First-principles data

GeSi<sub>5</sub>N<sub>8</sub> (F-43m) by HSE06 => mean atomic volume 8.4 Å3/atom
Ca<sub>2</sub>MgPd<sub>2</sub> (Immm), under biaxial strain of +1.6% in the (001) plane by r2SCAN => longest Ca bond length in the first coordination shell 3.817 Å, out-of-plane strain ε<sub>⊥</sub> for the (001) orientation -1.436 %
Ca2PtSn (P4/mmm) by OFR2 (remark: doubtful) => N(E) within ~0.2 eV of E<sub>F</sub> 0.323 states/eV per atom, average v<sub>F</sub> 8.497 10⁵ m/s
ZrNbN<sub>2</sub> (Pmma) by MS-B86bl => N(E) within ~0.2 eV of E<sub>F</sub> 0.435 states/eV per atom
NaIrS<sub>2</sub> (R3m) by BLYP => electron band mass 0.38 m0
Bi2Sb2SSeTe4 (#8) by rVV10 => mean atomic volume 32.4 Å3/atom
Cd<sub>2</sub>SSe (P6<sub>3</sub>mc) by PBEsol (remark: without LO-TO splitting) => highest Γ-point phonon frequency 286 1/cm
SrPdF<sub>6</sub> (R-3m) by rev-vdW-DF2 (remark: doubtful) => electron band mass 1.60 m0
NaCeS<sub>2</sub> (R-3m) by PBEsol => cell parameter a 4.079 Å, lattice constant c 19.70 Å, ρ 3.989 g/cm3, mean nearest-neighbour (NN) spacing 2.840 Å, mean Na–neighbor distance (6 nearest neighbors) 2.935 Å
Mg<sub>2</sub>PtAg (Fm-3m) by HSE12s => N(E) within ~0.2 eV of E<sub>F</sub> 0.273 states/eV per atom, average v<sub>F</sub> 12.31 10⁵ m/s
Mo<sub>4</sub>Se<sub>3</sub> (R-3m) by r2SCAN+rVV10 => N(E) within ~0.2 eV of E<sub>F</sub> 0.506 states/eV per atom
Au<sub>2</sub>InSn<sub>3</sub> (P-4m2) by HSE06 => N(E) within ~0.2 eV of E<sub>F</sub> 0.327 states/eV per atom
CaCdZnS3 (Cm) by PBEsol+U (remark: doubtful) => hole conductivity effective mass (directional harmonic mean) 0.634 m0
Ga<sub>4</sub>P<sub>3</sub>As (P3m1), under biaxial strain of -0.5% in the (11-20) plane by PBEsol+D3(BJ) => energy difference ΔE with respect to the unstrained lattice 0.585 meV atom⁻¹, mean in-plane normal stress in the tension-positive convention -0.908 GPa
K<sub>2</sub>TiTeO<sub>6</sub> (Fm-3m), with the lattice vectors of K<sub>2</sub>HfTeO<sub>6</sub> by PBEsol (remark: doubtful) => static ε<sub>r</sub> 158.0
Al<sub>2</sub>AsSb (P-4m2) by LDA => calculated minimum direct band gap 0.640 eV
NiGaAl (F-43m) by r2SCAN => ρ 5.809 g/cm3, mean nearest-neighbour (NN) spacing 2.434 Å, cell parameter a 5.622 Å, average distance from the Ni site to its 8 nearest neighbors 2.434 Å
Ta<sub>2</sub>O<sub>5</sub> (ditantalum pentoxide) (Cmmm) by r2SCAN => mean atomic volume 13.9 Å3/atom [experiment: Ta2O5 (Pmmm): volume = 12.73 Å³/atom (diffraction)]
NaLi<sub>2</sub>Se<sub>9</sub> (Imm2) by r2SCAN => min. optical phonon freq. at Γ (imag. as negative) 20.66 1/cm
CaWO<sub>4</sub> (calcium wolframate) (P2/c), under biaxial strain of -0.8% in the (100) plane by HSE06 => calculated band gap 4.97 eV
InGaAsP (P-4m2), uniaxial [001] strain of +0.75% by r2SCAN => calculated minimum direct band gap 0.799 eV
YScAl2Ge2 (Pm) by PBEsol => calculated band gap 0.00 eV
CsAgBr2 (P4/mmm) by r2SCAN => ρ 4.451 g/cm3, mean nearest-neighbour (NN) spacing 3.330 Å, mean Ag–neighbor distance (6 nearest neighbors) 3.343 Å, mean Cs–neighbor distance (6 nearest neighbors) 3.343 Å
Ru2GeZn (P4/mmm) by PBEsol => ρ<sub>0λ</sub> averaged over transport directions 6.113 10⁻¹⁶ Ω m², ab-plane ρ × λ 6.138 10⁻¹⁶ Ω m², c-axis resistivity–mean free path product 6.062 10⁻¹⁶ Ω m², ν (Hill average) 0.309, polycrystalline longitudinal sound velocity 5.719 km s⁻¹, polycrystalline transverse sound velocity 3.009 km s⁻¹